First-principles data

Crystal  Symmetry  Theory  Volume per atom [Å³ per atom]  experiment
CaBe  Pmma  r2SCAN  26.0  -
SnSe2  Pa-3, #205  HISS  29.7  SnSe2 (P-3m1): volume = 25.74 Å³/atom (diffraction)